With GGA-PBEsol, we obtain for In$_2$GeSiO$_7$ [No. 12] (ordered C2/m structure with 100% unlike-atom pairs) (remark: doubtful: it includes the strain energy of another functional's geometry) an E$_f$ of -1.99 eV/atom.

Calculations on ilmenite-type MnSnO$_3$ with PBE0 yield a highest spin moment of any atom of 4.576 μ_B.

Calculations on a freestanding sheet of HfSnS$_4$ with HSE yield a computed energy gap of 1.20 eV.

With LDA, we obtain for Ge$_2$SbBiS$_5$ [No. 156] an effective mass of electrons of 0.22 m0.

With PBE+U, we obtain for Ba$_4$NiNbO$_8$ [No. 65] a computed E$_{CBM}$ − E$_{VBM}$ over the mesh k-points only (may exceed the true E$_g$, taken as 0 if below 0.1 eV) of 0.00 eV.

With GGA-PBE, we obtain for a sheet of BiAsSe2Te (+1% biaxial strain in its plane) an average nearest-neighbor distance of 2.831 angstrom, a thickness excluding van der Waals radii of 6.996 angstrom, a minimum first-shell distance around Te of 3.004 angstrom and a longest Te bond length in the first coordination shell of 3.267 angstrom.

Calculations on W$_2$Mo$_2$S$_7$Se [No. 156] (ε$_{biax}$ = -0.5% in the (0001) plane) with MACE-MPA-0+D3(BJ) (machine-learned potential) yield an elastic strain energy of 0.908 meV/atom and an average in-plane stress (tensile positive) of -1.629 GPa.

With GGA-PBE, we obtain for Hf$_2$ZrNbO$_8$ [No. 25] (ε$_{biax}$ = +1% in the (001) plane) a longest O bond length in the first coordination shell of 2.084 angstrom and a (001) out-of-plane strain of -0.434 %.

Calculations on PdAuAg$_6$In$_4$ [No. 8] with PET-OMat-S (machine-learned potential) yield a bulk modulus B of 79 GPa.

With PET-OMat-S (machine-learned potential), we obtain for Li$_2$NiP$_2$O$_7$ [No. 74] an average volume per atom of 12.8 Å³ per atom.

Calculations on a freestanding sheet of SnPtSe$_4$ with GGA-PBE yield a computed energy gap of 0.85 eV.

Calculations on Sr4HfO6 [R-3c] with SCAN (remark: doubtful: it includes the strain energy of another functional's geometry) yield an E$_f$ of -3.30 eV/atom.

Calculations on WVN$_2$ [No. 194] (under uniaxial strain of +1.2% in the [11$\bar{2}$0] direction) with GGA-PBE yield a N(E) within ~0.2 eV of E$_F$ of 0.279 states/eV per atom, an elastic strain energy of 2.301 meV/atom and a σ$_{uniaxial}$ (tensile > 0) of 6.792 GPa.

With GGA-PBEsol, we obtain for titanite-type MnSi$_2$O$_5$ (antiferromagnetic order between adjacent (001) planes) a magnetization M of 0.00 μB per atom.

Calculations on a freestanding sheet of InSbSe$_2$Te (at the lattice parameters of BiSbSe$_2$Te) with LDA yield an average nearest-neighbor distance of 2.792 angstrom, a thickness excluding van der Waals radii of 6.757 angstrom and a mean distance between the indium site and the 6 closest atoms of 2.897 angstrom.

Calculations on YPtGa$_3$ [No. 119] with LAK yield a N(E) within ~0.2 eV of E$_F$ of 0.390 states/eV per atom.

Calculations on AgAuF$_4$ [No. 140] (at the lattice parameters of NaAuF$_4$) with GGA-PBE (remark: doubtful) yield an average nearest-neighbor distance of 2.064 angstrom.

Calculations on Pt$_7$Cu$_3$ [No. 5] with r²SCAN yield a computed energy gap of 0.00 eV.

With GGA-PBE, we obtain for MgZnBr4 [Cmmm] an E$_f$ of -1.17 eV/atom.

Calculations on TlGaBi$_2$ [No. 123] (at 6 GPa) with LAK (remark: doubtful) yield a N(E) within ~0.2 eV of E$_F$ of 0.390 states/eV per atom.

Calculations on spinel CdAl2S4 [Fd-3m] with revPBE+D3(BJ) yield a G$_{VRH}$ of 31.55 GPa, a polycrystalline Young's modulus (Hill) of 84.69 GPa, a C$_{11}$ of 107.5 GPa, a C$_{12}$ of 80.44 GPa and a C$_{44}$ of 55.01 GPa.

With PET-OMat-S (machine-learned potential), we obtain for WMo [No. 65] an E$_f$ of 0.00 eV/atom.

Calculations on Ni4Si3Ge [Pm] (+3% uniaxial strain along [100]) with GGA-PBE (remark: doubtful: the k-mesh, or the interpolation on it, may be too coarse) yield a N(E) within ~0.2 eV of E$_F$ of 0.294 states/eV per atom.

With PET-MAD-S 1.6 (machine-learned potential), we obtain for Y3Sc4N7 [R-3m] (R-3m order with 43% unlike pairs) a Debye temperature Θ$_D$ from the average sound velocity of 731.5 K.

Calculations on SnTe [No. 62] with LDA yield an average volume per atom of 30.4 Å³ per atom. In the lab, SnTe (Fm-3m) shows a volume of 31.55 Å³/atom (diffraction).

Calculations on PtCo3Ge2Si2 [Pm] with r²SCAN yield an E$_f$ of -0.33 eV/atom.

With LDA, we obtain for AuCu$_3$Sn$_4$ [No. 10] (under uniaxial strain of +1.5% in the [100] direction) (remark: doubtful: the k-mesh, or the interpolation on it, may be too coarse) a N(E) within ~0.2 eV of E$_F$ of 0.331 states/eV per atom.

With GGA-PBE, we obtain for wurtzite SiGe (under uniaxial strain of +1% in the [1$\bar{1}$00] direction) a lattice parameter a of 3.971 angstrom, a unit-cell parameter c of 6.502 angstrom, a density of 3.790 g/cm³, an average nearest-neighbor distance of 2.423 angstrom, a minimum first-shell distance around Si of 2.423 angstrom and a longest Si bond length in the first coordination shell of 2.438 angstrom.

With PET-OMAD-S (machine-learned potential), we obtain for InGaSb$_2$ [No. 8] (ε$_{biax}$ = +2.4% in the (100) plane) an elastic strain energy of 10.17 meV/atom and an average in-plane stress (tensile positive) of 2.074 GPa.

With PET-OMat-S (machine-learned potential), we obtain for Hf$_3$SnO$_8$ [No. 21] an average volume per atom of 14.2 Å³ per atom.

Calculations on PtS [P42/mmc] with PW91 yield a lowest zone-center optical phonon frequency (negative if imaginary) of 104.4 cm⁻¹.

Calculations on Sn$_2$S$_2$SeTe [No. 156] (ε$_{biax}$ = -1% in the (0001) plane) with PBE+D3 yield an average volume per atom of 26.1 Å³ per atom.